Computed values

PBEsol0 predicts that Pb₄SSeTe₂ in No. 74 has a theoretical lowest direct band-gap energy E$_{dir}$ of 1.484 eV.
r2SCAN predicts that Ag$_{2}$MnSiSSe$_{3}$ in #8 (remark: without LO-TO splitting) has a highest optical phonon frequency at Γ of 464 1/cm.
r2SCAN predicts that Al$_{7}$P$_{5}$Sb$_{2}$ in #160 has a theoretical lowest direct band-gap energy E$_{dir}$ of 1.093 eV.
mBJ gives MnGaNO in #29 (remark: not the ground state) a hole effective mass m$_{h}$* harmonically averaged over directions of 1.191 m0 and a maximum spin magnetic moment on a single atom of 4.408 Bohr magnetons.
LDA predicts that CClN in #107 (at 1.5 GPa) has a theoretical lowest direct band-gap energy E$_{dir}$ of 4.986 eV.
In the lab, unstrained Nb3Al (Pm-3n) shows a band gap of 0 eV (a metal, no gap). HISS gives A15 triniobium aluminide (-0.5% uniaxial strain along [001]) a theoretical band gap of 0.00 eV.
PET-OMat-S (machine-learned potential) gives BaSc$_{2}$FeO$_{6}$ in #148 a c$_{11}$ of 194.7 GPa, a c$_{12}$ of 101.8 GPa, a c$_{13}$ of 42.03 GPa, a c$_{33}$ of 170.9 GPa and a c$_{44}$ of 2.37 GPa.
HISS predicts that CaFeIrGe$_{2}$ in #119 (+1.5% biaxial strain in the (100) plane) has a DOS within ~0.2 eV of E$_{F}$ of 0.272 states/eV per atom, a spin polarisation near the Fermi level of 26.25 % and a maximum spin magnetic moment on a single atom of 3.279 Bohr magnetons.
PBEsol gives Ti$_{4}$CoCu$_{8}$Al$_{3}$ in #123 (-0.8% biaxial strain in the (001) plane) an out-of-plane strain normal to (001) of 1.207 %.
Measurements on C12H7NO3 (P-1) at ambient pressure find a volume of 10.20 Å³/atom (293 K, diffraction). HSE06+D3 gives C12H7NO3 in P-1 (at 2 GPa) a cell volume per atom of 8.9 Å^3/atom.
PBEsol gives Co$_{5}$Al$_{4}$Ge in #123 a DOS within ~0.2 eV of E$_{F}$ of 0.488 states/eV per atom, a spin polarisation near the Fermi level of 32.59 %, a VRH shear modulus G of 96.87 GPa, an aggregate Young's modulus Y (VRH) of 248.8 GPa, a c$_{11}$ of 285.7 GPa and a c$_{12}$ of 143.3 GPa.
PBEsol gives Hf$_{3}$Pd$_{2}$Pb$_{3}$ in #189 a DOS within ~0.2 eV of E$_{F}$ of 0.598 states/eV per atom.
Experimentally, WO2 (P21/c) at ambient pressure has a volume of 11.09 Å³/atom (diffraction). PBEsol predicts that rutile-type tungsten(IV) oxide (at 4.5 GPa) has a cell volume per atom of 10.8 Å^3/atom.
PBEsol predicts that MgCdS$_{2}$ in #8 has a relative energy E$_{rel}$ (reference: Pmc21 ordering) of 1.344 meV atom⁻¹.
PBEsol predicts that CdZn$_{5}$S$_{4}$Te$_{2}$ in #146 has an electron effective mass of 0.14 m0.
PET-OMat-S (machine-learned potential) predicts that Ca$_{3}$MgZn$_{2}$N$_{2}$Bi$_{2}$ in #6 (remark: doubtful: it relaxed to a cell whose proportions differ from the given one's by over 8%) has an E$_{f}$ of -0.55 eV atom⁻¹.